Simulation summary

Q: What does GGA-PBEsol give for CuAgGe2N2O2 [Pm, No. 6]?
A: The computed band gap is 0.78 eV.

Q: What does AM05 give for ordered AlP0.25As0.75 [Pmm2, No. 25]?
A: The arithmetic mean of the Voigt and Reuss shear moduli is 41.44 GPa, the E_VRH is 104.8 GPa, the Poisson's ratio (Voigt–Reuss–Hill average) is 0.265, the empirical-model Hv is 6.258 GPa and the longitudinal acoustic velocity (polycrystalline average) is 6.192 km/s.

Q: What does r²SCAN give for In3GaAl2N6 [P3m1, No. 156]?
A: The a-axis lattice constant is 3.327 angstrom, the cell length c is 16.41 angstrom, the D_calc is 5.831 g/cm^3 and the average nearest-neighbor distance ⟨dNN⟩ is 1.976 angstrom.

Task: estimate the HSEsol result for PtNiCuRu [Pmmm].
Answer: computed band gap 0.00 eV

Task: estimate the OFR2 result for Sc4BiSb3Se4 [I4mm, No. 107].
Answer: mean atomic volume 23.9 Å3/atom

Q: What does PET-MAD-S 1.6 (machine-learned potential) give for ordered Al0.5In0.5N [P-4m2, No. 115]?
A: The mixing energy relative to AlN and InN in the F-43m structure is 59.45 meV atom⁻¹.

Task: estimate the r2SCAN+rVV10 result for Cd5SSe3Te [R3m, No. 160].
Answer: electron effective mass 0.09 m_0

In experiments on CdSiAs2 (I-42d), the band gap is 1.52 eV.
Task: estimate the B3LYP+SOC result for chalcopyrite cadmium silicon arsenide [I-42d, No. 122].
Answer: computed band gap 1.25 eV

Task: estimate the GGA-PBEsol result for Y3InN [Pm-3m] (+2.25% biaxial strain in the (001) plane, other dimensions held).
Answer: lowest zone-centre optic mode frequency (negative when imaginary) 102.8 cm-1, basal-plane ρe-ph at 300 K 25.52 micro-ohm cm, phonon contribution to the c-axis resistivity at 300 K 25.91 micro-ohm cm, λe-ph 0.206 and electron mean free path (EMFP) at 300 K 9.773 nm

Task: estimate the optB88-vdW result for W3MoSe8 [P-6m2] (+1.2% biaxial strain in the (0001) plane).
Answer: computed minimum direct energy gap 1.104 eV

Task: estimate the SOGGA result for Al7In [Fm-3m].
Answer: lowest zone-centre optic mode frequency (negative when imaginary) 75.47 cm-1

Task: estimate the r²SCAN result for TiCoPtAl [F222].
Answer: mean atomic volume 13.6 Å3/atom

Experimentally, SnAs (Fm-3m) has a Debye temperature of 235 K (calorimetric).
Q: What does GGA-PBEsol give for NaCl-type tin arsenide?
A: The Poisson's ratio (Voigt–Reuss–Hill average) is 0.282, the longitudinal acoustic velocity (polycrystalline average) is 4.253 km/s, the aggregate shear-wave velocity VS is 2.345 km/s and the θD from the mean sound velocity is 272.1 K.

Task: estimate the PET-OMat-S (machine-learned potential) result for SrCaPb2TeSeS2 [Pm].
Answer: K0 39 GPa

Task: estimate the GGA-PBEsol result for Y4HfZrN6 [C2/m, No. 12] (-2.4% biaxial strain parallel to (001)).
Answer: mean atomic volume 12.8 Å3/atom

Q: What does HSE give for Ag3C3N3TeS2 [Cm, No. 8]?
A: The computed band gap is 3.17 eV.

Q: What does r²SCAN give for Hf5Zn [P4/mmm, No. 123]?
A: The mean atomic volume is 21.0 Å3/atom.

Q: What does r²SCAN give for Ba4PbO5 [I4, No. 79] (+2% biaxial strain parallel to (001))?
A: The E_strained − E_unstrained is 6.544 meV atom⁻¹ and the mean in-plane stress (negative in compression) is 2.448 GPa.

Task: estimate the r²SCAN result for NiCu2Al [P4/mmm, No. 123].
Answer: K0 167 GPa

Q: What does r²SCAN give for Ca2PtGaO6 [R-3, No. 148] (external pressure of 4 GPa)?
A: The mean density of states in a window of roughly ±0.2 eV centred on EF is 0.508 states/eV per atom.

Q: What does GGA-PBEsol give for VZn3 [Cmcm, No. 63]?
A: The lowest zone-centre optic mode frequency (negative when imaginary) is 42.05 cm-1.

Q: What does HSE06+D3 give for Bi4As2S3 [P-3m1, No. 164]?
A: The a-axis lattice constant is 4.088 angstrom, the cell length c is 16.40 angstrom, the D_calc is 7.570 g/cm^3 and the average nearest-neighbor distance ⟨dNN⟩ is 2.802 angstrom.

Task: estimate the r2SCAN+D3(BJ) result for HgP2 [P63/mmc, No. 194] (external pressure of 4 GPa).
Answer: mean atomic volume 19.8 Å3/atom

Task: estimate the PET-OMAD-S+D3(BJ) (machine-learned potential) result for Na2HgBrCl3 [Amm2, No. 38].
Answer: mean atomic volume 24.0 Å3/atom

Q: What does OFR2 give for MgYPdRh [F-43m, No. 216] (fixed MgYPdAu cell) (remark: doubtful: the average over energy may be far from the value at the Fermi level itself, and can even change the other way)?
A: The mean density of states in a window of roughly ±0.2 eV centred on EF is 0.484 states/eV per atom.

Task: estimate the rMGGAC result for ordered Ga0.5Al0.5N [Pmmn, No. 59] (external pressure of 8 GPa) (remark: doubtful: the run may have ended in a false, metastable or unconverged electronic or spin state).
Answer: computed minimum direct energy gap 4.397 eV

Q: What does GGA-PBEsol give for K2CuBi [Cmcm, No. 63]?
A: The K0 is 17 GPa.

Task: estimate the G0W0+BSE result for Li2MgH4 [I4/mmm, No. 139].
Answer: binding energy of the lowest zero-momentum exciton 0.714 eV, E_opt (first bright exciton) 5.738 eV and real part of the complex refractive index at 589 nm with excitonic effects 1.924

Task: estimate the r²SCAN result for Nb4GaSi [I422, No. 97].
Answer: mean density of states in a window of roughly ±0.2 eV centred on EF 0.621 states/eV per atom

Q: What does GGA-PBEsol give for AgInAu [Ima2, No. 46]?
A: The ΔEf is -0.09 eV atom⁻¹.

Q: What does HSE give for ordered Mo0.25W0.75 [Immm, No. 71] (fixed TaW3 cell)?
A: The lowest zone-centre optic mode frequency (negative when imaginary) is 119.9 cm-1.

Q: What does GGA-PBEsol give for CdCuOS [P4/nmm, No. 129]?
A: The ΔEf is -0.46 eV atom⁻¹.